Calculations on V2TaMoP4 (P-6m2, #187) (-2% isotropic strain within the (0001) plane) with GGA-PBE yield a cell parameter a of 3.152 angstrom, a lattice constant c of 25.98 angstrom, a ρ of 7.468 g/cm3, an average nearest-neighbor distance of 2.413 angstrom, a shortest Mo–neighbor distance in the first coordination shell of 2.451 angstrom and a d_max from Mo to its first coordination shell of 2.453 angstrom.

Calculations on wurtzite LiF (P63mc) with HSE yield a calculated E_g (direct) of 10.21 eV. In the lab, LiF (Fm-3m) shows a band gap of 13.7 eV (single crystal, optical absorption).

Calculations on a sheet of CrTe2 with GGA-PBE (remark: not the ground state) yield a DOS within ~0.2 eV of E_F of 0.580 states/eV per atom, a spin polarization around the Fermi energy of 67.29 % and a largest local magnetic moment (spin contribution) of 2.685 μ_B.

With PET-MAD-S 1.6 (machine-learned potential), we obtain for TlBiS2 (R-3m) a volume of 27 Å^3/atom. Experimentally, it has a volume of 26.59 Å³/atom (295 K, diffraction).

With GGA-PBE, we obtain for WMoO6 (P4/mmm) (remark: without LO-TO splitting) a highest Γ-point phonon frequency of 967 1/cm.

Calculations on SnSiO4 (P21, #4) (P = 2.5 GPa) with GGA-PBEsol yield a volume of 12 Å^3/atom.

With GGA-PBE, we obtain for Mn2SeTe (P3m1) (remark: not the ground state; doubtful) a DOS within ~0.2 eV of E_F of 0.245 states/eV per atom and a spin polarization around the Fermi energy of -37.75 %.

With MACE-MPA-0 (machine-learned potential), we obtain for Ga3PAs2 (I-4m2, #119) a polycrystalline shear modulus in the Voigt-Reuss-Hill approximation of 38.42 GPa, a Young's modulus E in the Hill approximation of 97.73 GPa, a C11 of 130.7 GPa, a C12 of 32.54 GPa, a C13 of 54.03 GPa and a C33 of 100.2 GPa.

With GGA-PBEsol, we obtain for Ge2Sb2Te5 (GST-225) (Cm, #8) a cell parameter a of 13.34 angstrom, a unit-cell edge length b of 6.007 angstrom, a lattice constant c of 9.428 angstrom, a ρ of 6.346 g/cm3, an average nearest-neighbor distance of 2.846 angstrom and an angle between the a and c axes of the conventional cell of 134.7 degrees. As measured, Ge2Sb2Te5 (phase not stated) has a density of 6.15 g/cm³ (approximate).

Calculations on GaAl3Sb4 (Pmm2, #25) with r²SCAN yield a DOS within ~0.2 eV of E_F of 0.590 states/eV per atom.

With GGA-PBE, we obtain for InAuS3 (C2/c, #15) (biaxially strained by +2.4% in the (100) plane, cell otherwise fixed) a calculated E_g of 0.6 eV.

With GGA-PBE, we obtain for ZrV3O8 (C2/m) (-3% uniaxial strain along [010], other dimensions held) a DOS within ~0.4 eV of E_F of 0.499 states/eV per atom, a spin polarization around the Fermi energy of 94.28 %, a largest local magnetic moment (spin contribution) of 1.017 μ_B, an E_strain of 11.33 meV per atom and an applied uniaxial stress (σ > 0 for tension) of -12.21 GPa.

With GGA-PBEsol, we obtain for Rh2CoNiAl4 (P4/mmm, #123) a DOS within ~0.2 eV of E_F of 0.514 states/eV per atom, a spin polarization around the Fermi energy of 12.04 % and a largest local magnetic moment (spin contribution) of 0.203 μ_B.

Calculations on Nb2Mo2Se5S (Pm, #6) (+0.8% isotropic strain within the (001) plane) with PET-OMAD-S (machine-learned potential) yield a volume of 19 Å^3/atom.

Calculations on In2SbP (P4mm) with r2SCAN+rVV10 (remark: doubtful) yield a DOS within ~0.2 eV of E_F of 0.196 states/eV per atom.

Calculations on Ge5Si3 (P3m1, #156) with Tersoff (force field) (remark: without LO-TO splitting) yield a highest Γ-point phonon frequency of 501 1/cm.